- CdAlSbS (R3m): HSE06 computed E_g^dir 1.02 eV, volumetric mass density 4.45 g/cc, signed distance to the hull of all other phases (positive above) 14 meV/atom
- barium titanium nitride Ba5Ti2N6 (P-1, #2): HSE06+D3 computed E_g^dir 2.57 eV, volumetric mass density 5.84 g/cc, signed distance to the hull of all other phases (positive above) -42 meV/atom
- trirutile Bi2MgO6: HSE06 computed E_g^dir 1.04 eV [experiment: band gap = 1.66 eV (trirutile, powder, UV-Vis diffuse reflectance)]
- Mg3MnTe4 (P-4m2): HSE06 computed E_g^dir 3.28 eV, computed electronic band gap E_g with SOC included 3.08 eV
- Nd2O3 (Ia-3): r2SCANh (remark: 4f levels left out) computed E_g^dir 4.98 eV [experiment: Nd2O3 (Ia-3): optical gap = 4.8 eV (give or take 0.1, at an unstated temperature, by spectroscopic ellipsometry, on an epitaxial film)]
- La2MgMnO6 (P21/c): HSE06 computed E_g^dir 4.10 eV
- strontium plutonium nitride Sr3PuN4 (Fmm2, #42): HSE06 computed E_g^dir 1.48 eV
- HgInPSe (R3m, #160): HSE06 computed E_g^dir 0.60 eV
- Zn2SiSe4 (I-42m, #121): HSE06 computed E_g^dir 3.32 eV
- In3GaP4 (I-42m): HSE06 computed E_g^dir 1.61 eV [experiment: In0.75Ga0.25P (P63mc): band gap = 1.6 eV (nanostructure, 10 K, photoluminescence assigned to band-to-band emission)]
- barium iridium oxide Ba3Ir2O9 (R-3c, #167): HSE06 computed E_g^dir 2.35 eV, computed electronic band gap E_g with SOC included 2.13 eV
- Nd3CuGeS7 (P63, #173): r2SCAN (remark: 4f levels left out) computed E_g^dir 2.14 eV
- zinc beryllium oxide ZnBeO2 (I-42d, #122): HSE06 computed E_g^dir 4.55 eV
- Ag2HgGeSe2S2 (C2, #5): HSE06 computed E_g^dir 0.93 eV
- AgAl5S8 (F-43m): HSE06 computed E_g^dir 2.40 eV
- Ga4GeSb2Te (I-4, #82): HSE06 computed E_g^dir 0.99 eV
- BiSbTe3 (R3m, #160): HSE06 computed E_g^dir 0.64 eV, computed electronic band gap E_g with SOC included 0.06 eV
- GaAlSe3 (Cc): HSE06 computed E_g^dir 2.48 eV
- Mg2NbN3 (C2/m): HSE06 computed E_g^dir 2.17 eV
- Ag2CdSiSe3S (P1): HSE06 computed E_g^dir 2.04 eV, computed electronic band gap E_g with SOC included 1.87 eV
- potassium lithium oxide KLiO (Cmce, #64): HSE06 computed E_g^dir 4.13 eV
- magnesium cadmium telluride Mg4CdTe5 (I-4, #82): HSE06 computed E_g^dir 2.95 eV, computed electronic band gap E_g with SOC included 2.66 eV
- calcium lanthanum tin oxide CaLa2SnO6 (R-3, #148): r2SCANh computed E_g^dir 6.10 eV, computed electronic band gap E_g with SOC included 5.76 eV, volumetric mass density 6.15 g/cc, signed distance to the hull of all other phases (positive above) 33 meV/atom
- Li5TaO5 (C2/m): HSE06 computed E_g^dir 5.51 eV
- Lu2ZrO5 (C2/c): HSE06 computed E_g^dir 5.96 eV, computed electronic band gap E_g with SOC included 5.86 eV
- yttrium manganese telluride Y4MnTe7 (Cm, #8): HSE06 computed E_g^dir 0.81 eV
- zinc cobalt iron oxide ZnCoFe4O8 (F-43m, #216): r2SCAN+U computed E_g^dir 1.94 eV
- chalcopyrite CuAlTe2: HSE06 computed E_g^dir 2.27 eV, computed electronic band gap E_g with SOC included 2.04 eV [experiment: band gap = 2.06 eV, band gap = 2.06 eV (approximate)]
- In2Te2Se (Cc): HSE06 computed E_g^dir 1.78 eV, volumetric mass density 5.27 g/cc, signed distance to the hull of all other phases (positive above) 11 meV/atom
- CuAlSeS (I212121, #24): HSE06 computed E_g^dir 2.66 eV
- AgCuZnSiTe4 (I-4, #82): HSE06+D3 computed E_g^dir 1.13 eV, volumetric mass density 5.97 g/cc, signed distance to the hull of all other phases (positive above) 23 meV/atom
- SiAsS (P-1, #2): HSE06 computed E_g^dir 2.53 eV